First-principles data

DFT (r2SCAN) run on clinoenstatite (MgSiO3) in P21/c, +0.8% biaxial strain in the (010) plane finished: computed band-gap energy = 5.6 eV [experiment: unstrained MgSiO3 (enstatite, Pbca): band gap 8.8 eV (300 K, normal-incidence specular reflectance)]
DFT (PBEsol) run on monoclinic Ta3VO10 in Pm, No. 6, (001)-plane biaxial strain: -0.8% finished: computed band-gap energy = 1.5 eV
HSE06@PBE run on monoclinic PbZn3Se2Te2 in Cm, No. 8, (010)-plane biaxial strain: -2.4% finished: computed band-gap energy = 1.4 eV
GW (G₀W₀@PBE) run on cubic calcium selenide in Fm-3m, No. 225, in the unit cell of CaS finished: computed band-gap energy = 3.4 eV [experiment: unstrained CaSe (Fm-3m): band gap 3.85 eV]
hybrid DFT (HSE06) run on orthorhombic Ca2Cr2O5 in Pbam, No. 55, +2% equibiaxial strain in (001), other strain components zero (remark: not the ground state; doubtful) finished: computed band-gap energy = 1.8 eV
B3LYP run on trigonal GeZnO2 in P3m1, No. 156 finished: computed band-gap energy = 1.7 eV
HSE06@PBE run on orthorhombic tantalum(V) oxide in Pmmn, No. 59, (001)-plane biaxial strain: -1.5% finished: computed band-gap energy = 4.3 eV [experiment: unstrained Ta2O5 (phase not stated): band gap 4.2 eV (300 K)]
PBE0 run on hexagonal InBN2 in P-6m2, No. 187 finished: computed band-gap energy = 0.0 eV